First-principles data

| compound | space group | expt. | functional | formation energy [eV per atom] |
|---|---|---|---|---|
| CsSn2O3F3 | F-43m | - | hybrid DFT (HSE06) | -2.14 |
| Rb4WRe2O12 (rubidium tungsten rhenium oxide) | C2 | - | DFT (r2SCAN) | -2.13 |
| intermetallic PtZnSn | F-43m | - | DFT (PBE) | -0.45 |
| Be2ZnP2 (beryllium zinc phosphide) | P-3m1 | - | DFT (r2SCAN) | -0.23 |
| AgMoO2(AsO4) | Pna21 | - | DFT (r2SCAN) | -1.47 |
| calcite-type AlBO3 | R-3c | - | DFT (r2SCAN) | -2.96 |
| příbramite (CuSbSe2) | - | formation enthalpy -98.4 kJ/mol, or -0.255 eV per atom (at 298 K, by electromotive force measurements) | r²SCAN+rVV10 | -0.25 |
| BaBi4Sb3 (barium bismuth antimonide) | Pm-3m | - | DFT (r2SCAN) | -0.08 |